DFT results

FeK3O4 (Fmm2, no. 42)
functional: r2SCAN+U
volume: 17 Å³/atom
expt.: FeK3O4 (Pnma): volume = 17.15 Å³/atom (diffraction)

TiMg4Pb3O12 (Pbca, no. 61)
functional: r2SCAN+rVV10
volume: 12 Å³/atom

Al3LiB2O8 (P21/c, no. 14)
functional: r²SCAN
volume: 8 Å³/atom

Mo2CaLi2N4 (R-3m, no. 166)
functional: r²SCAN
volume: 10 Å³/atom

Ga3Zr2Te (Cmcm, no. 63)
functional: r2SCAN+rVV10
volume: 20 Å³/atom

Co2TlKO4 (I-4, no. 82)
functional: r2SCAN+U
volume: 15 Å³/atom

Ac2Pd2Hg (Cmmm)
functional: r2SCAN+rVV10
volume: 27 Å³/atom

Ti4Re3HgBi (I4mm)
functional: r2SCAN+rVV10
volume: 18 Å³/atom